First-principles data

PBE+D3(BJ) run on As (Cmce), -1.5% axial strain in the [001] direction finished: volume = 21.5 Å³/atom; vs measured: unstrained As (Cmce): volume = 22.13 Å³/atom (diffraction)